Zr3N4 (P21/m); GGA-PBEsol; cell volume per atom: 12 Å³/atom [lab value: Zr3N4 (I-43d): volume 10.94 Å³/atom (diffraction)]
Ni4GeAs (110) (Pnma), spin polarization neglected; r²SCAN; WF: 4.8 eV
MgLu2SiO6 (P21/c); r²SCAN; ρ_calc: 8.22 g/cm3; formation energy with respect to competing phases: 65 meV atom⁻¹; cohesive energy per atom: 6.63 eV per atom
CO2TeF6 (021) (P2/m); r²SCAN+rVV10; γ_surf: 0.1 J/m²
Cu8P2S5 (110) (Cm); r²SCAN (remark: perhaps lowered by a distortion); γ_surf: 0.3 J/m²
AlRuSc2 (Fm-3m); r²SCAN; bulk elastic modulus: 118 GPa
TiHfBa2O6 (110) (Fm-3m); r²SCAN; γ_surf: 1.3 J/m²
Th4CrNi2N7 (Immm); r²SCAN+rVV10; E_f: -1.4 eV per atom
Y4Si9 (P1); r²SCAN+rVV10; ρ_calc: 3.88 g/cm3; formation energy with respect to competing phases: 69 meV atom⁻¹; cohesive energy per atom: 5.22 eV per atom; N(EF): 0.26 per eV per atom
PtIr2Rb2Ge3 (Cmcm); r²SCAN; E_f: -0.4 eV per atom
pyrochlore Hf2La2O7 (Fd-3m); r²SCAN; self-trapping energy of the hole polaron: 0.57 eV; position of the hole polaron level relative to the valence band edge: 1.75 eV
AlTi6Ge (0001) (P-6m2); r²SCAN; γ_surf: 2.0 J/m²
spinel V2FeO4; r²SCAN; E_f: -2.3 eV per atom
Cd2Sb3I (C2/c); r²SCAN+rVV10; cell volume per atom: 33 Å³/atom
Ba4Sc14Zr7C14 (P-3); r²SCAN (remark: the magnetic order is undecided); highest magnetic moment on any atom: 0.07 μB; spontaneous magnetization: 0.02 T; absolute DOS spin polarization at EF: 29 %
UO2(SO4) (P21/c), (101) surface; r²SCAN+rVV10; γ_surf: 0.1 J/m²
PaNTe (P4/nmm); r²SCAN; cell volume per atom: 23 Å³/atom
ZnCd2MgTe4 (I-4); r²SCAN+rVV10; net magnetization: 0.0 μB/atom
Ti5CuSb3 (P63/mcm); GGA-PBEsol; bulk elastic modulus: 133 GPa
Ti9Al2Ni4O25 (P21/m); r²SCAN; ρ_calc: 4.22 g/cm3; formation energy with respect to competing phases: 30 meV atom⁻¹; cohesive energy per atom: 6.34 eV per atom
Pr2LiSbO6 (P21/c); HSE (remark: 4f levels left out); calculated smallest valence-to-conduction band separation at the same k-point: 6.25 eV
CuPt-ordered Ga0.5Al0.5As; r²SCANh; E_f: -0.6 eV per atom
Y2BaO2 (I4/mmm); r²SCAN+rVV10; E_f: -2.5 eV per atom
CO4SF2 (Cmm2); r²SCAN+rVV10; position of the hole polaron level relative to the valence band edge: 0.37 eV; self-trapping energy of the hole polaron: 0.10 eV
Co2RaF6 (Fm-3m); HSE; highest magnetic moment on any atom: 2.65 μB; spontaneous magnetization: 0.00 T
Rb4Si5O12 (P-4); r²SCAN+rVV10; net magnetization: 0.0 μB/atom
Pb2BF7 (P-1); r²SCAN+rVV10; ρ_calc: 6.59 g/cm3; cohesive energy per atom: 4.70 eV per atom
Ba23HgSb8B8O24 (P3m1); r²SCAN; bulk elastic modulus: 45 GPa
V4SrO9 (P4/n); r²SCAN+U; cell volume per atom: 13 Å³/atom [lab value: volume 13.19 Å³/atom (diffraction)]
V2Ca2O7 (P-1); HSE; calculated Eg: 4.5 eV [lab value: band gap 2.67 eV (powder, UV-visible absorption edge)]
Co6Zr20As21 (P-3m1); r²SCAN (remark: the magnetic order is undecided); highest magnetic moment on any atom: 0.68 μB; spontaneous magnetization: 0.02 T; absolute DOS spin polarization at EF: 5 %; energy of the lowest non-ferromagnetic order relative to the ferromagnetic state: 0.0 meV per magnetic atom
CsGaS2-mC16 (C2/c); QSGW; QSGW direct band gap: 5.93 eV